Calculated properties

Within LDA, a neutral Sb vacancy in YCu2Sb2S2O4 (I4/mmm) (44-atom cell, from the pure elements) (remark: doubtful: it includes the strain energy of another functional's geometry) is found to have a defect formation energy of 4.19 eV.

A substitutional magnesium impurity at the mercury site (MgHg) in HgCdTe2 (P3m1) (1-in-9 replacement) was studied in HSE06, where its calculated widest gap near the Fermi level equals 0.852 eV and its calculated gap between filled and empty levels equals 0.852 eV.

MnFeAl (P4/nmm) was studied in PBEsol, where its energy of formation equals -0.25 eV per atom.

the ZnCr2C(11-20) surface (R-3m) (t_film = 8.4 Å) was studied in PBEsol, where its net moment equals 0.37 μB per atom.

Within HSE06, Ga substituting for Pt in PtPd3 (P-6m2) (1 in 9) is found to have a density of states within about 0.4 eV of the Fermi level of 1.170 states/eV per atom.

A substitutional manganese impurity at the tantalum site (MnTa) in AuTaHf2 (P4/mmm) (1-in-8 replacement) was studied in SevenNet-0 (machine-learned potential), where its substitution energy equals -0.08 eV.

Within r2SCAN, the (001) surface of K3WS4 (I-43m) (19.0 Å film) (remark: doubtful) is found to have a density of states within about 0.2 eV of the Fermi level of 0.747 states/eV per atom.

In experiments on GaTe0.5Se0.5 (alloy, monoclinic, C2/m), the band gap is 1.8 eV (nanostructure, photoluminescence). Ga2TeSe (P3m1) was studied in LDA, where its calculated band gap equals 0.40 eV.

The (11-20) surface of ScIn3GaN5 (R3m) (5.2 Å film) was studied in HISS, where its calculated smallest direct gap equals 2.140 eV.

RhCu2I6 (R-3) was studied in LDA (remark: doubtful: it includes the strain energy of another functional's geometry), where its energy of formation equals -0.49 eV per atom.

Within r2SCAN, a (101) film of RhAu4 (about 10 Å thick ({531} on the underlying cubic axes), with Cu for the outermost Au) (remark: doubtful) is found to have a density of states within about 0.2 eV of the Fermi level of 0.710 states/eV per atom.

Within r2SCAN, a substitutional vanadium impurity at the chromium site in CrNaRb2Cl6 (Fm-3m) (1-in-4 replacement) is found to have a net spin moment of the cell of 11 μB and a largest spin moment on one atom of 2.908 μB.